Computed values

According to HSE06+D3, LiMgBN$_2$ (#129) has a net magnetization of 0.00 μB/atom.
At the PBEsol level, SiC: 4H-SiC with 3 O added, structure 8d37e5 shows a relative energy (starting structure = 0) of -0.98 eV.
According to r²SCAN+rVV10, BaSe (Pm-3m) has a mean atomic volume of 30.9 Å³ per atom. Measurements on BaSe (Fm-3m) find a volume of 35.94 Å³/atom (diffraction).
According to r2SCAN, the (0001) surface of Sr2Ir3Ga (R-3m) has a vacuum work function of 2.23 eV.
At the r2SCAN level, NaLiMoO$_4$ (#159) shows a net magnetization of 0.00 μB/atom.
At the r2SCAN level, the FeSi-type OsSi (100) surface shows a surface energy of 2.41 J/m².
At the r2SCAN level, Gd2Ru2Al (C2/c) shows a heat of formation of -0.45 eV atom⁻¹.
At the r2SCAN level, PrFeB$_4$ (#55) shows a mass per unit volume of 6.29 g/cm^3 and a total density of states (TDOS) at E$_F$ of 0.199 per eV per atom.
According to r²SCAN+U ΔSCF, scaled to measurement, Rb$_6$Sr$_3$P$_4$S$_{16}$ (#120) has an estimated lowest Eu²⁺ 4f→5d absorption energy of 2.62 eV.
At the r2SCAN level, an O$_{i}$ center in Ba$_3$SiO$_5$ (#140) shows an O–host binding energy for a single guest atom of 0.20 eV, a volume change on inserting one O atom of 12.9 Å³ and a change in total magnetic moment of the cell on adding one O atom of 0.00 μ_B.
According to a learned potential, on slabs that it relaxed and DFT didn't, Ba$_3$ErRhO$_6$ (#167) has an average surface energy of the equilibrium crystal shape from slabs relaxed with a machine-learned potential rather than DFT of 1.19 J/m², a relative area of the predominant {hkl} family on the equilibrium crystal shape (ECS), from MLIP-optimized slabs without DFT reoptimization of 53 %, a Wulff shape flatness (MLIP-relaxed slabs, no DFT relaxation) of 1, an elongation of the equilibrium crystal shape from slabs relaxed with a machine-learned potential rather than DFT of 1.61 and a Wulff shape sphericity (MLIP-relaxed slabs, no DFT relaxation) of 0.92.
According to r²SCAN+rVV10, Ba$_5$Ge$_3$H (#140) has a net magnetization of 0.00 μB/atom.
According to r2SCAN, V$_5$Si$_3$ (#140) has a mass per unit volume of 5.48 g/cm^3, an energy above the lowest-energy combination of other phases of -74 meV/atom, an atomization energy per atom of 5.29 eV atom⁻¹ and a total density of states (TDOS) at E$_F$ of 0.58 per eV per atom. Experimentally, it has a density of 5.321 g/cm³ (X-ray).
According to r2SCAN, CaTaAs$_2$F$_{13}$ (#1) has a mean atomic volume of 16.6 Å³ per atom.
According to B3LYP-D3(BJ), SiHMe2(OMe), 235 °C has a transition-state (TS) energy for the reaction on oxide of 0.85 eV and a reaction energy ΔE on oxide of -0.28 eV.
According to r2SCAN, BaTa$_2$O$_3$(AsO$_4$)$_2$ (#155) has a mass per unit volume of 5.86 g/cm^3, an energy above the lowest-energy combination of other phases of -15 meV/atom and an atomization energy per atom of 5.89 eV atom⁻¹.
At the PBEsol level, 3C-AlGaN$_2$ (thickness 7 µm, doping 1e16 cm⁻³) shows a formation enthalpy from the binaries of 16.0 meV/atom.
At the r2SCAN level, Lu$_2$YPt (#62) shows a mass per unit volume of 10.07 g/cm^3, an energy above the lowest-energy combination of other phases of 22 meV/atom, an atomization energy per atom of 5.38 eV atom⁻¹ and a total density of states (TDOS) at E$_F$ of 1.00 per eV per atom.
At the HSE06 level, Li$_4$OsH$_6$ (#167) shows a theoretical VBM–CBM gap of 4.01 eV.
According to PBEsol, Si: the Si(001) surface with 1 B, 2 P and 2 H added, and 2 Si removed, structure c53857 has a relative energy (starting structure = 0) of -0.41 eV.
At the r²SCAN+rVV10 level, SrS3 (P-421m) shows a theoretical VBM–CBM gap of 1.83 eV.
According to r2SCAN, AcInGe (P3m1) has a theoretical VBM–CBM gap of 0.00 eV.
At the HSE06 level, NaAgO$_2$ (#12) shows a theoretical VBM–CBM gap of 2.25 eV.
According to r²SCAN+rVV10, the KPdGe (001) surface (#12) has a surface energy of 0.17 J/m².